Calculations on tetragonal Fe3Cu5 (P4/mmm) with r²SCAN yield a volume of 12 Å³/atom.
Calculations on tetragonal Y2Sc2ZrP3 (I-4m2) with r2SCAN+rVV10 yield a net magnetic moment of 0.0 μB/atom.
Calculations on manganosite (MnO) with HSE yield a calculated band gap of 3.0 eV. Experimentally, MnO (Fm-3m) has a band gap of 4.1 eV (powder, O K-edge x-ray emission and absorption).
With r²SCAN, we obtain for trigonal MgScNH2 (P3m1) a volume of 10 Å³/atom.
Calculations on YRuO4(O2)Cl (P2/m) with r2SCAN+rVV10 yield a formation energy of -1.4 eV/atom.
Calculations on β-FeB (Pnma) with r²SCAN yield a formation energy of -0.2 eV/atom. When it is measured, the formation enthalpy is -71.1 kJ/mol (orthorhombic, 298.15 K).
With r²SCAN, we obtain for the (10-12) surface of Nb2MnFe3 (P63/mmc) a surface energy of 2.7 J/m2.
Calculations on monoclinic ZnCrF4 (P21/c) with r2SCAN+U yield a formation energy of -2.6 eV/atom.
With HSE, we obtain for rhombohedral LiY2ZrON3 (R3m) a calculated least direct gap of 3.02 eV and a calculated band gap with spin-orbit coupling of 2.41 eV.
Calculations on CuCdO2 (P21/m) with r2SCAN+U yield a largest atomic moment of 0.60 μB, a magnetisation of 0.00 T and a lead of parallel spins over the best other order of -114 meV per magnetic atom.
With r²SCAN, we obtain for TaB6 (P-3m1) a formation energy of -0.2 eV/atom.
Calculations on orthorhombic Pt4CuSb3 (Ibam) with r2SCAN+rVV10 yield a formation energy of -0.2 eV/atom.
With spin-polarised G0W0@HSE06, we obtain for InMoO3 (R-3) (start: HSE06) a margin from the conduction edge up to the lowest empty d level by G0W0 from HSE06 of 1.28 eV.
With r2SCAN+U, we obtain for cubic Tb2Ru2O7 (Fd-3m) (remark: 4f levels left out) a calculated least direct gap of 1.67 eV and a calculated band gap with spin-orbit coupling of 1.47 eV.
With r2SCAN+U, we obtain for triclinic Ti5O8 (P1) a formation energy of -3.1 eV/atom.
Calculations on MnAlSi2 (C2/m) with r²SCAN yield a volume of 16 Å³/atom.